First-principles data

arsenic triselenide [P2_1/c] | PBE+D3(BJ) (remark: doubtful: the k-points may have missed a band edge, or a crossing of bands) | electron effective mass m*: 0.44 m_e; vs measured: As2Se3 (phase not stated): electron mass = 0.36 m_e
In6P5As [C222], neutral P-site vacancy (site 2 of 3), 24-atom cell | mBJ (remark: doubtful) | calculated largest eigenvalue gap in the neighborhood of the Fermi level: 0.359 eV
orthorhombic barium germanate, (001) facet, 19.3 Å film | PBE0@PBE (remark: doubtful: the k-mesh, or the interpolation on it, may be too coarse) | electron affinity: 0.97 eV
ordered WGe0.4Si1.6 [C2/m] | SevenNet-0 (machine-learned potential) | formation energy: -0.33 eV/atom
PtPBr [P3m1], neutral antisite Pt on the Br sublattice, 27-atom cell, from the pure elements | PBE+rVV10L (remark: doubtful: it includes the strain energy of another functional's geometry) | E_f: 1.98 eV
NiAgIn [P3m1], (11-20) facet, 6.6 Å film | MACE-MPA-0 (machine-learned potential) | surface energy σ: 0.78 J/m^2
hcp zinc [P6_3/mmc], (11-20) facet, 9.2 Å film | PBE+D4 | calculated energy gap: 0.00 eV; vs measured: bulk Zn (P63/mmc): band gap = 0 eV (a metal, no gap)
rhombohedral graphite (carbon), nanosheet, 3 layers | rev-vdW-DF2 (remark: doubtful) | WF: 4.46 eV; vs measured: C (P63/mmc): work function = 4.8 eV (film, 7 layers, Kelvin probe force microscopy in ultra-high vacuum)
La2CuSi [P4/mmm], (110) facet, 5.1 Å film | PBE | surface energy σ: 0.69 J/m^2
t-zirconia, (100) facet, 9.0 Å film | r2SCAN | VBM depth below vacuum: 5.32 eV
PtPd2 [P-3m1], neutral Pt-site vacancy, 24-atom cell | r2SCAN (remark: doubtful) | N(E) within ~0.4 eV of EF: 1.433 states/eV per atom
Zr3VN4 [Cmmm] | r2SCAN | calculated energy gap: 0.00 eV